Computed values

crystal & space group & system & observed & theory & remark & result \\
\hline
CsScTe2 & P6_3/mmc & in the RbScTe2 lattice & - & RS-DDH & - & calculated E_g 1.48 eV \\
PtV2S6 & C2/m & at 3 GPa & - & r²SCAN+D3(BJ) & - & d_max from V to its first coordination shell 2.458 angstrom; volumetric strain -5.465 % \\
FeCo4Pt6Rh & Pmm2 & - & - & PBEsol & - & density of electronic states g(E) within roughly 0.4 eV on either side of the Fermi level 1.168 states/eV per atom; spin polarisation near the Fermi level -40.21 %; maximum site-projected spin moment 2.988 μB \\
ordered CdSe0.5Te0.5 & - & freestanding sheet & - & PBEsol & - & vacuum work function 4.70 eV \\
MnFe2Co4Pt2 & P3m1 & -2% biaxial strain in the (0001) plane & - & HSE06 & doubtful: the cells may be in different spin or electronic states, so their differences needn't come from the stated change & density of electronic states g(E) within roughly 0.2 eV on either side of the Fermi level 0.307 states/eV per atom; spin polarisation near the Fermi level -25.28 %; maximum site-projected spin moment 3.634 μB \\
NbMoSi & Pnma & - & - & HLE17 & - & density of electronic states g(E) within roughly 0.4 eV on either side of the Fermi level 0.732 states/eV per atom \\
Ag2FeGeSe4 & Pmn21 & - & - & HSE06 & not the ground state & hole effective mass (harmonic mean over directions) 0.337 m_e; maximum site-projected spin moment 3.579 μB \\
CeSn & Pm-3m & - & - & MACE-MPA-0 (machine-learned potential) & without LO-TO splitting & ω_max(Γ) 108 cm-1 \\
WOBr2I2 & P1 & - & - & MS-B86bl & - & electron effective mass 0.48 m_e \\
ordered LiGaSe1.75Te0.25 & P3m1 & - & - & LDA & doubtful: it includes the strain energy of another functional's geometry & E_form -0.53 eV/atom \\
BaPb2Ag3O6 & C2/m & - & - & MACE-MPA-0 (machine-learned potential) & without LO-TO splitting & ω_max(Γ) 443 cm-1 \\
FeCoB2 & Imma & - & - & MACE-MPA-0 (machine-learned potential) & - & G_H 155.2 GPa; Young's modulus E in the Hill approximation 388.6 GPa; Poisson's ratio (Voigt–Reuss–Hill average) 0.252; polycrystalline longitudinal sound velocity 8.010 km s⁻¹; transverse elastic wave velocity in the polycrystal 4.611 km s⁻¹; Debye temperature from elastic constants 770.1 K \\
Sc2InSe & R3m & - & - & PBEsol & - & average volume per atom 21.9 Å³ per atom \\
V2CuAl2Ga & I4/mmm & - & - & PET-OMat-S (machine-learned potential) & - & G_H 46.51 GPa; Young's modulus E in the Hill approximation 124.5 GPa; C11 158.9 GPa; C12 124.3 GPa; C13 108.4 GPa; C33 154.7 GPa \\
CsCl-type lanthanum monoantimonide & Pm-3m & - & LaSb (Fm-3m): formation enthalpy = -261.1 kJ/mol, or -1.353 eV/atom (300 K, direct-reaction isoperibol calorimetry) & RPA@r²SCAN & - & E_form -1.04 eV/atom \\
Ir2Rh3Ag & P3m1 & -1.5% uniaxial strain parallel to [0001] & - & PBEsol & - & calculated E_g 0.00 eV \\